Calculated properties

KNi$_{5}$SiAs$_{2}$ (space group P4/mmm) was studied in r2SCAN, where its incompressibility equals 73 GPa.
LaPtGa (space group Pnma) (no spin) was studied in r2SCAN, where its incompressibility equals 100 GPa.
Within r2SCAN, RuRhIn$_{2}$ (space group Fm$\bar{3}$m) (no spin) is found to have an incompressibility of 179 GPa.
As measured, K2Mg(CO3)2 (R-3m) has a bulk modulus of 57 GPa (single crystal, synchrotron single-crystal XRD in a diamond-anvil cell). K$_{2}$Mg(CO$_{3}$)$_{2}$ (space group R$\bar{3}$m) was studied in r2SCAN+rVV10, where its incompressibility equals 70 GPa.
Within r2SCAN, ZrPdP (space group P63/mmc) is found to have an incompressibility of 164 GPa.
Within r2SCAN, BaPbV$_{2}$O$_{6}$ (space group I4mm) is found to have an incompressibility of 64 GPa.
SrAgAs (space group P6$_{3}$/mmc) was studied in r2SCAN+rVV10, where its incompressibility equals 58 GPa.
ThFe2P2 (space group I4/mmm) was studied in r2SCAN, where its incompressibility equals 121 GPa.
Within r2SCAN+rVV10, NaAu2AsP2 (space group C2/c) is found to have an incompressibility of 62 GPa.
Within PBE, Er3Ir11B4 (space group Cmmm) is found to have an incompressibility of 240 GPa.
Mn$_{3}$NiN antiperovskite was studied in r2SCAN, where its incompressibility equals 137 GPa.
GdNi2Al3 (space group P6/mmm) was studied in r2SCAN, where its incompressibility equals 121 GPa.
ThNiIn (space group P$\bar{6}$2m) was studied in r2SCAN, where its incompressibility equals 103 GPa.
Within r2SCAN+rVV10, TlTaO$_{4}$ (space group I4$_{1}$md) is found to have an incompressibility of 198 GPa.
Hf$_{3}$TaC$_{4}$ (space group R$\bar{3}$m) was studied in r2SCAN, where its incompressibility equals 269 GPa.
Within PBE, Ta$_{4}$Fe$_{5}$Si$_{3}$ (space group Amm2) is found to have an incompressibility of 229 GPa.
Within r2SCAN, TaVMn$_{2}$ (space group Fm$\bar{3}$m) is found to have an incompressibility of 253 GPa.
Within r2SCAN, Zr2CH (space group P3m1) is found to have an incompressibility of 155 GPa.
FeCoAl$_{2}$ (space group Fm$\bar{3}$m) (no spin) was studied in r2SCAN, where its incompressibility equals 199 GPa.
Within r2SCAN+rVV10, Rb$_{2}$Ti$_{2}$O$_{5}$ (space group C2/m) is found to have an incompressibility of 70 GPa.
Within r2SCAN, ScNbS$_{2}$ (space group R$\bar{3}$m) (no spin) is found to have an incompressibility of 134 GPa.
PtAu8In (space group Cmmm) was studied in r2SCAN, where its incompressibility equals 156 GPa.
Cs$_{2}$CuNbSe$_{4}$ (space group Fddd) was studied in r2SCAN+rVV10, where its incompressibility equals 20 GPa.
Within PBE, Mg$_{3}$Ag$_{4}$Sn (space group Im$\bar{3}$m) is found to have an incompressibility of 63 GPa.